Calculated properties

Task: estimate the DFT-PBEsol result for Ti7Fe4Co2 [C2/m] (at 6 GPa).
Answer: magnetic moment 0.20 Bohr magnetons per atom

Task: estimate the N12 result for GeHgTe4Zn2 [C2/m] (at the lattice parameters of HgSnZn2Te4).
Answer: calculated band gap 0.00 eV

Task: estimate the MACE-MPA-0 (machine-learned potential) result for Au5CdPd6 [P2/m] (remark: without LO-TO splitting).
Answer: highest phonon wavenumber at q = 0 (without LO–TO splitting) 169 1/cm

Q: What does DFT-HSE06 give for ordered Sn0.25Ge0.5Si0.25Se2 [P-4] (+1% equibiaxial strain in (100))?
A: The calculated band gap is 2.72 eV.

Task: estimate the r²SCAN+rVV10 result for S5SeTi3 [P3m1] (at the lattice parameters of Mo3S5Se) (remark: doubtful: the gap is so narrow that the bands may be crossed or inverted).
Answer: calculated band gap 0.04 eV

Task: estimate the DFT-r2SCAN result for Zr4Ti4CuAg3 [I4mm].
Answer: calculated band gap 0.00 eV

Q: What does DFT-HSE06 give for Nb6NiPt [Pm-3]?
A: The V/N is 16.6 Å³/atom.

Q: What does DFT-r2SCAN give for BiNiPd6 [P4/mmm] (remark: doubtful)?
A: The V/N is 15.7 Å³/atom.

Q: What does rev-vdW-DF2 give for ordered VS0.25Se1.5Te0.25 [Cm] (at the lattice parameters of Mo4SSe6Te)?
A: The magnetic moment is 0.29 Bohr magnetons per atom.

Task: estimate the DFT-r2SCAN result for Cu2CaGeTe4 [Ama2] (remark: doubtful: it includes the strain energy of another functional's geometry).
Answer: energy relative to the I-42m ordering 83.83 meV atom⁻¹

Task: estimate the DFT-PBEsol result for AuCsSe2 [P4/mbm] (P = 2 GPa).
Answer: V/N 29.1 Å³/atom

Task: estimate the MACE-MPA-0 (machine-learned potential) result for MnFe5Ni [R3m].
Answer: arithmetic mean of the Voigt and Reuss shear moduli 50.72 GPa, VRH Young's modulus 132.6 GPa, c11 223.4 GPa, c12 70.26 GPa, c13 41.01 GPa and c33 280.7 GPa

Task: estimate the DFT (LDA) result for NiAs-type PtSn [P63/mmc] (remark: doubtful: it includes the strain energy of another functional's geometry).
Answer: enthalpy of formation -0.59 eV/atom
Experiment gives it a formation enthalpy of -117 kJ/mol (give or take 0.022, at 298 K, by direct calorimetry).

Task: estimate the DFT-HSE06 result for CrNaS2 [P-3m1].
Answer: enthalpy of formation -1.23 eV/atom

Task: estimate the PET-OMat-S (machine-learned potential) result for Cu3La2Sn6 [I4mm].
Answer: c44 11.12 GPa, VRH Poisson's ratio 0.348, longitudinal wave speed cL in a polycrystal 3.587 km s⁻¹, speed of sound (shear waves, polycrystal) 1.731 km s⁻¹ and ΘD (elastic) 200.3 K

Task: estimate the MACE-MPA-0 (machine-learned potential) result for InLiPdZr [P-43m].
Answer: V/N 17.8 Å³/atom